{"formula": "hexagonal vanadium molybdenum germanide (V6MoGe6)", "sg": "P6/mmm", "xc": "r²SCAN", "density [g/cm³]": 7.26, "energy above competing phases [meV/atom]": 71, "cohesive energy [eV/atom]": 4.65, "states at Fermi level [per eV per atom]": 0.72}
{"formula": "monoclinic nickel iron selenide (NiFeSe4)", "sg": "P2_1/c", "xc": "r2SCAN+rVV10", "magnetic moment [μB per atom]": 0.00}
{"formula": "SrMgS2", "sg": "P63mc", "xc": "r2SCAN+rVV10", "magnetic moment [μB per atom]": 0.00}
{"formula": "monoclinic CoSiO3", "sg": "C2/c", "xc": "r2SCAN+U", "theoretical band gap [eV]": 3.13}
{"formula": "cubic nickel iridium hydride (Ni3IrH)", "sg": "Pm-3m", "xc": "r²SCAN", "largest atomic moment [μB]": 0.47, "magnetisation [T]": 0.43, "size of the spin polarisation at Fermi level [%]": 43, "lead of parallel spins over the best other order [meV per magnetic atom]": 11}
{"formula": "LiRhS2", "sg": "P-3m1", "xc": "DD-r2SCANH with spin-orbit coupling", "theoretical band gap [eV]": 1.66}
{"formula": "orthorhombic lead vanadium oxide (PbVO3)", "sg": "Pnma", "xc": "a study of an altermagnet's splitting in HSE06 (with r2SCAN+U's k-mesh correction)", "remark": "from a coarse k-mesh", "mean altermagnetic splitting in HSE06 [eV]": 0.011}
{"formula": "LaAgSnSe3", "sg": "P3m1", "xc": "r2SCAN+rVV10", "magnetic moment [μB per atom]": 0.00}
{"formula": "hexagonal sodium beryllium oxide (Na6BeO4)", "sg": "P6_3mc", "xc": "r²SCAN", "density [g/cm³]": 2.75, "energy above competing phases [meV/atom]": 26, "cohesive energy [eV/atom]": 3.63}
{"formula": "ZrZn", "sg": "Pm-3m", "xc": "r²SCAN", "volume [Å³ per atom]": 18.4, "experiment": "volume 18.56 Å³/atom (diffraction)"}
{"formula": "tetragonal potassium oxide (KO)", "sg": "I4/mmm", "xc": "r2SCAN+U", "volume [Å³ per atom]": 20.8, "experiment": "KO (Cmce): volume 19.10 Å³/atom (diffraction)"}
{"formula": "KCuHfS3", "sg": "Cmcm", "xc": "HSE", "theoretical band gap [eV]": 1.64, "experiment": "optical gap 1.7 eV (roughly, at an unstated temperature, by diffuse reflectance, on a powder)"}